- double perovskite IrLa2LiO6: DFT-r2SCAN calculated Eg^dir 0.40 eV
- stannite Cu2ZnGeS4 [I-42m]: r2SCAN+rVV10 V/N 18.3 A^3/atom
- Tl3CO3F [P6_3/m, #176]: DFT-r2SCAN V/N 18.4 A^3/atom; vs measured: Tl3CO3F (P21/m): volume 18.27 Å³/atom (diffraction)
- Hf2Lu2O7 [P-1, #2], non-spin-polarized: DFT-r2SCAN mass per unit volume 10.05 g/cc, cohesion energy 7.54 eV atom⁻¹; vs measured: Hf2Lu2O7 (defect-fluorite, Fm-3m): density 9.95 g/cm³
- BiRaO3 [Imma, #74]: DFT-r2SCAN V/N 17.1 A^3/atom
- villiaumite (NaF): DFT-HSE06 V/N 12.5 A^3/atom; vs measured: volume 12.44 Å³/atom (303 K, diffraction)
- FeLiCl4 [Fdd2, #43]: r2SCAN+U maximum altermagnetic spin splitting 0.18 eV, average altermagnetic spin splitting 0.033 eV, energy of the lowest non-altermagnetic order relative to the lowest altermagnetic order 4.1 meV per magnetic atom
- YbZr2O5 [Cmcm]: DFT-r2SCAN shear modulus of elasticity 53 GPa, Young's modulus E 143 GPa
- Tm2S3 [P-1]: DFT-r2SCAN mass per unit volume 5.94 g/cc; vs measured: Tm2S3 (Ho2S3 type, P21/m): density 6.27 g/cm³
- Cs2CuAuH6 [I4/mmm]: DFT-r2SCAN magnetic moment per atom 0.00 Bohr magnetons per atom
- TcNdB2O8 [P-1, #2]: r2SCAN+rVV10 heat of formation -2.46 eV atom⁻¹
- Pd3Tl2S4 [Fddd, #70]: DFT-r2SCAN first-step O2 uptake by mass 3.0 %
- monoclinic LuKRb2F6: DFT-HSE06 calculated Eg^dir 8.26 eV, mass per unit volume 4.15 g/cc, energy relative to competing phases -13 meV per atom
- Al2ZnZr [P4_2/mmc, #131]: DFT-r2SCAN heat of formation -0.52 eV atom⁻¹
- Mn4LaB4 [P4_2/n, #86]: DFT-PBE site magnetic moment (max.) 1.12 Bohr magnetons, μ_0M_s 0.54 T, absolute DOS spin polarization at EF 63 %, lowest energy among non-FM spin configurations, referenced to FM 31 meV per magnetic atom
- cubic NaClO3: DFT-HSE06 calculated energy band gap 7.52 eV
- Ti4Co7Si4 [P-43m]: DFT-r2SCAN magnetic moment per atom 0.34 Bohr magnetons per atom
- Hg2CuTi-type GaCoTi2: DFT-r2SCAN heat of formation -0.28 eV atom⁻¹
- Ni3CoMn3Mg [Pmmm, #47]: DFT-r2SCAN heat of formation -0.23 eV atom⁻¹
- rock-salt BaTe [Fm-3m]: DFT-PBE calculated Eg^dir 2.01 eV
- AuBeF5 [C2/c, #15]: r2SCAN+rVV10 heat of formation -2.05 eV atom⁻¹
- Cu3AgS5 [R3m, #160]: r2SCAN+rVV10 V/N 18.8 A^3/atom
- Co3LuB2 [P6/mmm, #191]: PBEsol, at 300 K with vibrations PBEsol volume at room temperature including vibrational effects 10.39 A^3/atom; vs measured: volume 10.77 Å³/atom (diffraction)
- UFe2P2 [I4/mmm]: DFT-PBE mass per unit volume 10.06 g/cc, cohesion energy 5.43 eV atom⁻¹, total DOS at the Fermi energy 1.23 per eV per atom